Cl5Hg7InS6 (P-1, no. 2) by optB86b-vdW → enthalpy of formation -0.52 eV per atom
CaO11Ta4 (P6_322, no. 182) by PBE+D3 (remark: of the electrons alone, at long wavelengths) → refraction index 2.27, n_max − n_min 0.0661
TbInO3 (P63cm), on the r2SCAN structure by HLE17 (remark: 4f levels left out) → computed smallest direct gap 3.08 eV
SeZn by LDA → bulk elastic modulus 72 GPa [measured: bulk modulus 64.57 GPa]
Li2GeO3 (Cmc21) by rev-vdW-DF2 (remark: without LO-TO splitting) → top zone-centre optical mode 779 cm⁻¹
Cr (Im-3m, no. 229) by vdW-DF3-opt2 → speed of sound for longitudinal waves 7.22 km s⁻¹, transverse elastic wave velocity 4.15 km s⁻¹, Debye temperature 603 K [measured: longitudinal speed of sound 6850 m/s (A2 (bcc), 323 K), transverse speed of sound 4000 m/s (polycrystal), Debye temperature 630 K (compiled low-temperature limit)]
hcp Ho (P63/mmc) by PBE+D3 (remark: 4f moments left out) → magnetic moment per atom 0.00 μB/atom [measured: saturation moment per atom 10.34 μB (extrapolated to 0 K)]
TiAl3-type Pd3Ta by GGA-PBE → a 3.926 Å, c 8.066 Å [measured: a = 3.88, c = 7.978 Å (D022)]
GdAs (Fm-3m) by revPBE → enthalpy of formation -1.50 eV per atom [measured: formation enthalpy -74.4 kcal/mol (NaCl structure)]
rock-salt BrNa by GGA-PBE → enthalpy of formation -1.58 eV per atom [measured: formation enthalpy -359.8 kJ/mol (B1, 298 K)]
argyrodite-type Ag7AsS6, on the r2SCAN structure by HSE06 → computed smallest direct gap 1.50 eV
Au (Fm-3m) by r²SCAN → bulk elastic modulus 154 GPa [measured: bulk modulus 167 GPa (fcc, ultrasonic)]
zircon-type HoO4P by PBE0 → bulk elastic modulus 152 GPa [measured: bulk modulus 152 GPa (zircon, single crystal, 300 K, high-pressure single-crystal XRD)]
o-C3Fe7 (Pnma, no. 62) by r²SCANh → bulk elastic modulus 223 GPa [measured: C3Fe7 (hexagonal, ferromagnetic, P63mc): bulk modulus 186 GPa (300 K, powder XRD in diamond-anvil cell)]
Al3F14Na5 (P4/mnc, no. 128) by GGA-PBE → a 7.136 Å, c 10.571 Å [measured: a = 7.019, c = 10.41 Å (chiolite)]
Heusler Ni2TiGa (Fm-3m) by revTPSS → a 5.810 Å [measured: a = 5.88 Å (diffraction)]
Nb2O15Pb2Se4 (C2/c, no. 15) by r²SCAN+rVV10, corrected for spin-orbit coupling → enthalpy of formation -1.58 eV per atom
Cs2MgSe8Sn3 (P2_12_12_1, no. 19) by rev-vdW-DF2 → computed smallest direct gap 1.04 eV [measured: band gap 1.92 eV (orthorhombic)]
Ce3Pd3Bi4 (I-43d) by AM05 → speed of sound for longitudinal waves 3.57 km s⁻¹, transverse elastic wave velocity 1.90 km s⁻¹, Debye temperature 218 K
CrO4Y (I4_1/amd, no. 141) by BLYP → a 7.234 Å, c 6.339 Å [measured: a = 7.112, c = 6.251 Å (diffraction)]
AgCs2S4V (Fddd, no. 70) by PBE+D3 → enthalpy of formation -0.99 eV per atom
Au2Ge2La (I4/mmm, no. 139) by vdW-DF3-opt2 → cell volume per atom 20.9 Å³/atom
seligmannite (AsCuPbS3) by GGA-PBEsol → enthalpy of formation -0.32 eV per atom
cubic CaF2 by revPBE+D3 (remark: without LO-TO splitting) → top zone-centre optical mode 312 cm⁻¹ [measured: highest zone-centre phonon 323 cm⁻¹ (fluorite, single crystal, 300 K, Raman spectroscopy)]
C2Gd (I4/mmm, no. 139) by GGA-PBE → spin moment per Gd atom 6.82 μB
chalcopyrite AgGaSe2 (I-42d, no. 122) by HSE06+D3 → a 5.946 Å, c 10.843 Å [measured: a = 5.985, c = 10.9 Å (chalcopyrite, 298 K)]
InKS2 (C2/c, no. 15) by r²SCAN → cohesive energy E_coh 3.45 eV per atom
B19 PtTi (Pmma, no. 51) by r²SCAN+rVV10 → cohesive energy E_coh 6.51 eV per atom
AgGdGe (P-62m, no. 189) by revPBE → enthalpy of formation -0.63 eV per atom
Cu6Sn5 (C2/c) by r²SCANh → enthalpy of formation 0.01 eV per atom [measured: formation enthalpy -77.4 kJ/mol (η', 298 K)]
chalcopyrite AgInSe2 (I-42d, no. 122) by LAK → cell volume per atom 29.8 Å³/atom [measured: volume 27.00 Å³/atom (diffraction)]
FeGe3K2Se8 (P2_1, no. 4) by B3LYP (remark: it relaxed far from the starting structure) → computed smallest direct gap 2.57 eV [measured: band gap 1.95 eV (monoclinic)]